## ScRuGa5 (P4/mmm)
HISS results
average volume per atom: 17 Å3/atom

## Ta2CN (Amm2, orthorhombic)
HSE06 hybrid DFT results
average volume per atom: 12 Å3/atom

## YCoBN (P4/nmm, tetragonal)
MS1 results
average volume per atom: 11 Å3/atom

## Nb3WB4 (Cm, monoclinic)
GGA-PBEsol results
average volume per atom: 11 Å3/atom

## Ti3Ge (Pm-3n, cubic)
r2SCAN meta-GGA results
average volume per atom: 16 Å3/atom

## ZnCd3C4N8 (R-3m, rhombohedral)
PET-OMAD-S (machine-learned potential) results
average volume per atom: 12 Å3/atom

## MnCo2Pb (Fm-3m)
HSEsol results
remark: doubtful
average volume per atom: 15 Å3/atom

## CsLiTeBr6 (P312)
GGA-PBEsol results
average volume per atom: 38 Å3/atom

## Cu2ZnIn2Se4S (Cm, monoclinic)
HSE06 hybrid DFT results
average volume per atom: 24 Å3/atom

## V2W2C3 (Imm2, orthorhombic)
PET-OMat-S (machine-learned potential) results
average volume per atom: 11 Å3/atom

## Mo2VRh (P4/mmm, tetragonal)
rVV10 results
average volume per atom: 15 Å3/atom

## RuIr2Cu (P4/mmm, tetragonal)
HSE06 hybrid DFT results
average volume per atom: 13 Å3/atom

## TlSiS3 (P-31m, trigonal)
PET-OMAD-S+D3(BJ) (machine-learned potential) results
average volume per atom: 21 Å3/atom

## Mg3Zn3S2Te4 (P1, triclinic)
HISS results
average volume per atom: 27 Å3/atom

## LaYRhGe (Amm2, orthorhombic)
MS-B86bl results
average volume per atom: 24 Å3/atom

## MgCd3S4 (R3m, rhombohedral)
HISS results
average volume per atom: 24 Å3/atom

## CaAg4P2 (Cmmm, orthorhombic), (001) biaxial strain, ε = -0.8%
HSE06 hybrid DFT results
average volume per atom: 18 Å3/atom

## YCuOSe (P4/nmm, tetragonal)
DFT-LDA results
average volume per atom: 15 Å3/atom

## CdHg4Zn3Te8 (R3m, rhombohedral)
GGA-PBEsol results
average volume per atom: 32 Å3/atom

## AgNbMoAl (P4mm, tetragonal)
HSE06 hybrid DFT results
average volume per atom: 17 Å3/atom

## antifluorite Li2O, (110) biaxial strain, ε = -4.5%
DFT-LDA results
average volume per atom: 7 Å3/atom
experiment: unstrained Li2O (Fm-3m): volume 8.18 Å³/atom (diffraction)

## Ba2CaSeO6 (Fm-3m, cubic)
GGA-PBEsol results
average volume per atom: 14 Å3/atom

## GaAlNP (P3m1, trigonal), at 4.5 GPa
HSE06 hybrid DFT results
average volume per atom: 15 Å3/atom

## MgTiAg4 (Cmmm, orthorhombic)
HSE03 results
average volume per atom: 17 Å3/atom